Calculated properties

Within revPBE+D3, alpha-gallium nitride is found to have a lowest zone-centre optic mode frequency (negative when imaginary) of 129.8 cm⁻¹.

Within LDA, VSe2 (P-3m1) (on the lattice of HfSe2) (remark: without LO-TO splitting) is found to have a highest Γ-point phonon frequency of 245 cm⁻¹.

NbWO5 (Amm2) was studied in PBEsol, where its enthalpy of formation equals -2.4 eV per atom.

Within LDA, Ga3AlN4 (P-43m) (+3% biaxial strain in (110), no Poisson relaxation) is found to have an average nearest-neighbour interatomic distance of 1.935 Å, a d_min(Ga–first shell) of 1.960 Å and a maximum first-shell bond length around gallium of 1.982 Å.

orthorhombic lanthanum dititanate (Cmc2_1) (-1% isotropic strain within the (010) plane) was studied in SevenNet-l3i5+D3(BJ) (machine-learned potential), where its lowest zone-centre optic mode frequency (negative when imaginary) equals 37.92 cm⁻¹.

Mn3TeO6 (R-3) (+1% biaxial strain in the (0001) plane) was studied in PBE (remark: not the ground state), where its lattice strain Δd/d0 of the (0001) planes equals -1.084 %.

zirconium disilicide (Fddd) (+1.5% isotropic strain within the (001) plane) was studied in PBEsol, where its volume per atom equals 17 Å³ per atom. Measurements on unstrained ZrSi2 (Cmcm) find a volume of 16.71 Å³/atom (diffraction).

Ta3VS10 (P4mm) (P = 4 GPa) was studied in revPBE, where its mean density of states in a window of roughly ±0.4 eV centred on EF equals 0.476 states/eV per atom and its spin polarization P close to the Fermi level equals 8.89 %.

Nb2O5 (Cmmm) (+2% uniaxial strain along [001]) was studied in PET-OMAD-S (machine-learned potential), where its volume per atom equals 14 Å³ per atom. When unstrained Nb2O5 (C2/c) is measured, the volume is 11.91 Å³/atom (diffraction).

cobalt monosilicide (P6_3/mmc) was studied in PBEsol, where its D_calc equals 5.017 g/cm³, its average nearest-neighbour interatomic distance equals 2.220 Å, its a equals 3.871 Å, its lattice parameter c equals 4.440 Å and its minimum pair distance r_min around Co sites equals 2.220 Å. Experimentally, CoSi (B20, P213) has a density of 6.5 g/cm³.

Within RPBE, Ge5Si9 (R3m) (+1% biaxial strain in the (10-10) plane) is found to have a harmonic average of the effective mass of holes over crystal directions of 0.173 m_0.

B2NP (R3m) was studied in PBEsol, where its Hill shear modulus equals 190.4 GPa, its Hill-averaged Young's modulus equals 442.2 GPa, its C11 equals 445.9 GPa, its C12 equals 91.62 GPa, its C13 equals 72.52 GPa and its C33 equals 605.3 GPa.

HfIn (Pm-3m) was studied in r2SCAN, where its mean density of states in a window of roughly ±0.2 eV centred on EF equals 1.083 states/eV per atom and its ⟨vF⟩ equals 4.205 10⁵ m/s.

An atomically thin sheet of Mo2Se3Te was studied in PBE, where its computed smallest valence-to-conduction band gap at the same k-point equals 1.329 eV.

Within PBEsol, TiTaSi4 (F222) is found to have an enthalpy of formation of -0.6 eV per atom.

B1 lithium fluoride was studied in BLYP, where its volume per atom equals 9 Å³ per atom. Experiment gives it a volume of 8.17 Å³/atom (diffraction).